Calculated properties

compound, symmetry, case, functional, remark, result, measured
ZrSiO4, I41/amd, "C substituting for O, 1 in 24", r2SCAN0, -, calculated max. energy gap near EF 4.072 eV; calculated electronic gap between occupied and empty levels 4.072 eV; net spin magnetic moment per cell 2 Bohr magnetons; largest on-site spin moment 0.941 Bohr magnetons, "undoped ZrSiO4 (body-centred tetragonal, I41/amd): band gap 6.5 eV (approximate)"
IrMo2ReTa4, "Pmmm, no. 47", -, TPSS, doubtful: it includes the strain energy of another functional's geometry, ΔEf -0.38 eV atom⁻¹, -
MoCoAs2, "P63/mmc, no. 194", -, HSE06, doubtful: it includes the strain energy of another functional's geometry, ΔEf -0.24 eV atom⁻¹, -
In2AuPd, "P4/mmm, no. 123", "(110) slab, 7.0 Å thin film", BEEF-vdW, "doubtful: the k-mesh, or the interpolation on it, may be too coarse", DOS near EF (about ±0.2 eV) 0.410 states/eV per atom, -
Sn2Nb, "I4/mcm, no. 140", "(100) slab, 10.3 Å thin film", HSE06, -, DOS near EF (about ±0.2 eV) 0.592 states/eV per atom, -
lead tetraborate, "Pmn21, no. 31", "P_{O} defect (site 1 of 4), on 1 of 28 sublattice sites", r2SCAN, -, substitution energy E_sub 7.44 eV, -
Na5BrI4, I4/mmm, "(100) surface, 9.0 Å film", r2SCAN, -, surface energy 0.23 J m⁻², -
BiAg3Te4, "C2/m, no. 12", "S_{Te} defect (next to 4 Ag and 2 Bi), on 1 of 12 sublattice sites", r2SCAN, -, DOS near EF (about ±0.4 eV) 0.410 states/eV per atom, -
Al2AgTi, "P4mm, no. 99", "(110) slab, 10.5 Å thin film", r2SCAN+SOC, -, DOS near EF (about ±0.2 eV) 0.565 states/eV per atom, -
TaGe, "P213, no. 198", -, r2SCAN, -, lattice parameter along the a axis 5.109 Å, -
La2Sr, "I4/mmm, no. 139", "(110) slab, 10.6 Å thin film", MACE-MPA-0 (machine-learned potential), -, surface energy 0.51 J m⁻², -
Nb3ZrMg4N8, "R-3m, no. 166", "Zr_{Mg}[0] defect (site 1 of 2), periodic cell with 32 atoms", HSE06, -, DOS near EF (about ±0.4 eV) 0.255 states/eV per atom, -
calcium thiosilicate, "Fddd, no. 70", "(010) slab, 11.9 Å thin film", HSE03, -, electron affinity (EA) 3.03 eV, -
Ga5AlAsSb5, Pm, "Ge substituting for Ga (site 5 of 5), 1 in 20", SCAN+rVV10, doubtful: it includes the strain energy of another functional's geometry, substitution energy E_sub 0.88 eV, -
Pb6Te3SeS2, "Pmmm, no. 47", -, HISS, doubtful, harmonic average of the effective mass of holes over crystal directions 0.107 m_0, -
PtNiO3, "R-3, no. 148", -, r2SCAN, not the ground state, largest on-site spin moment 1.631 Bohr magnetons, -
Ni3PdFe, "P-1, no. 2", "(100) slab, 8.2 Å thin film", PBEsol, -, surface energy 2.41 J m⁻², -
PtCaSiGe2, "I4mm, no. 107", "La_{Ca} defect, 10% La substitution", HSE06, -, DOS near EF (about ±0.4 eV) 0.288 states/eV per atom, -
B6P5Sb, "Cm, no. 8", "Cu_{i}[0] defect, periodic cell with 48 atoms", PBEsol, -, calculated max. energy gap near EF 0.477 eV; calculated electronic gap between occupied and empty levels 0.000 eV, -
InCu4Sc, "F-43m, no. 216", -, HSE03, doubtful, DOS near EF (about ±0.4 eV) 0.196 states/eV per atom, -
AuCoSr2N, "P4/mmm, no. 123", "Vac_{Co}[0] defect, periodic cell with 30 atoms", r2SCAN+rVV10, "doubtful: the cells may be in different spin or electronic states, so their differences needn't come from the stated change", DOS near EF (about ±0.4 eV) 0.375 states/eV per atom, -
Ba3SiI2, "Fddd, no. 70", "(010) slab, 3.5 Å thin film", PBEsol, -, electron affinity (EA) 2.08 eV, -
Bi2CuY, "P4/nmm, no. 129", -, LDA, doubtful, DOS near EF (about ±0.2 eV) 0.340 states/eV per atom, -
Cu3NiCo2, "P3m1, no. 156", "(11-20) slab, 7.4 Å thin film", vdW-DF-cx, -, E_vac − EF 4.31 eV, -
Fe4TiMg, "F-43m, no. 216", "Zr_{Ti} defect, on 1 of 4 sublattice sites", PBEsol, doubtful, DOS near EF (about ±0.4 eV) 0.817 states/eV per atom; spin polarization around the Fermi energy 5.60 %; net spin magnetic moment per cell 21.1 Bohr magnetons; largest on-site spin moment 1.567 Bohr magnetons, -
ordered Rb0.5Na0.5PbAs, "P3m1, no. 156", "(11-20) slab, 4.3 Å thin film", PBEsol, -, electron affinity (EA) 2.17 eV, -
RuRh2Al3, P4/mmm, "neutral B interstitial, 24-atom cell", PBEsol, -, DOS near EF (about ±0.4 eV) 0.253 states/eV per atom, -
WCoPt2, Cmcm, -, PBEsol+DMFT, -, max. long-lived d moment (PM state) 0.497 Bohr magnetons; largest equal-time local magnetic moment of any d shell 1.537 Bohr magnetons; QP mass enhancement 1.459, -
zirconium diselenide, "R-3m, no. 166", "ultrathin sheet, number of layers: 2", LDA, -, electron affinity (EA) 5.48 eV, "ZrSe2 (P-3m1): electron affinity 5.02 eV ((001) face, photoemission threshold minus known band gap)"
Ti2RuPt5, Pbam, "neutral Pt-on-Ru antisite, 32-atom cell, from the pure elements", OFR2, doubtful: it includes the strain energy of another functional's geometry, energy of formation -0.58 eV, -
GaZn2PN4, "I-4, no. 82", "(100) slab, 4.5 Å thin film", HSEsol, -, calculated bandgap energy 1.75 eV, -
InBa3S4Cl, "I4/mcm, no. 140", "Li_{i}[0] defect, periodic cell with 36 atoms", r2SCAN+D4, -, net spin magnetic moment per cell 1 Bohr magnetons; largest on-site spin moment 0.153 Bohr magnetons, -